Simulation summary

hybrid DFT (HSE06) predicts that CdPbAs₄P₁₀ (space group Pnma, no. 62) has a calculated least direct gap of 2.05 eV. When Co2HfGa (Fm-3m) is measured, the saturation moment per atom is 0.15 μB. DFT (r2SCAN) predicts that Heusler Co₂HfGa has a net moment of 0.0 μB/atom. DFT (r2SCAN) gives KPd₂Ag(0001) surface (space group R-3m, no. 166) a work function of 2.5 eV. DFT (r2SCAN) predicts that cubic Laves phase HfW₂(211) surface has a surface energy of 3.4 J/m2. r²SCAN+rVV10 gives K2SnTe2 (space group Pnma) a density of 3.53 g/cm³, an energy above competing phases of 86 meV/atom and a cohesive energy of 2.90 eV/atom. DFT (r2SCAN) predicts that PrTiGe (space group P4/nmm, no. 129) (remark: 4f levels left out) has a calculated band gap of 0.0 eV. HSE (33% exact exchange) defect energies in mass action predicts that Zn-doped GaAs (10^17 cm⁻³) grown at 700 °C with an anion share of 0.4 (remark: an upper limit) has a log10 of the compensating charge per cm³ of 12. DFT (r2SCAN) predicts that LiMg5TaO8 (space group Immm) has an energy of formation of -2.9 eV/atom.